At the DFT-PBE level, Cd7S2Se5 (space group R-3m, #166) shows a volume per atom of 22.9 Å3/atom. At the DFT-PBE level, cubic BaTiO3 (space group Pm-3m) (at 3 GPa) shows a volume per atom of 12.9 Å3/atom. As measured, BaTiO3 (Pm-3m) at ambient pressure has a volume of 12.86 Å³/atom (diffraction). At the SCAN level, YPt3B (space group Pm-3m, #221) shows a volume per atom of 15.6 Å3/atom. According to DFT-PBEsol, α-GeTe (pressure: 1.5 GPa) has a volume per atom of 25.4 Å3/atom. As measured, GeTe (Fm-3m) at ambient pressure has a volume of 27.16 Å³/atom (diffraction). According to DFT-PBEsol, B2 CoFe (space group Pm-3m) has a volume per atom of 11.0 Å3/atom. In the lab, it shows a volume of 11.66 Å³/atom (diffraction). According to PET-OMat-S (machine-learned potential), MgCo2Sn2S2 (space group C2/m, #12) (under biaxial strain of -1.5% in the (001) plane) has a volume per atom of 17.5 Å3/atom. At the PET-OMat-S (machine-learned potential) level, wurtzite CdO (space group P63mc) (-1% biaxial strain in the (11-20) plane) shows a volume per atom of 17.0 Å3/atom. When unstrained CdO (Fm-3m) is measured, the volume is 12.94 Å³/atom (diffraction). According to PET-OMAD-S (machine-learned potential), BaReO3 (space group P63mc, #186) (under biaxial strain of -1% in the (0001) plane) has a volume per atom of 14.8 Å3/atom. According to DFT (LDA), Cd3ZnS3Se (space group Pm, #6) (uniaxial [010] strain of +0.75%) has a volume per atom of 23.2 Å3/atom. According to DFT-PBEsol, W2RhCo5 (space group Amm2) (+1% biaxial strain in the (100) plane) has a volume per atom of 11.8 Å3/atom. According to r2SCAN+rVV10, Sc3GaAlN5 (space group R3m, #160) has a volume per atom of 10.3 Å3/atom. According to DFT-PBEsol, MgGeN2 (space group P-6m2) has a volume per atom of 11.0 Å3/atom. According to DFT-PBE, YScNb2O8 (space group P1, #1) (uniaxial [010] strain of -1.5%) has a volume per atom of 11.7 Å3/atom. According to DFT-PBE, SiSn (space group R-3m, #166) has a volume per atom of 27.8 Å3/atom. At the BLYP+D3 level, PbMg2SeTe2 (space group Imm2, #44) shows a volume per atom of 35.4 Å3/atom. At the DFT-PBE level, Ti2Pt2SiGe (space group P-4m2, #115) (under biaxial strain of +0.8% in the (001) plane) shows a volume per atom of 17.6 Å3/atom.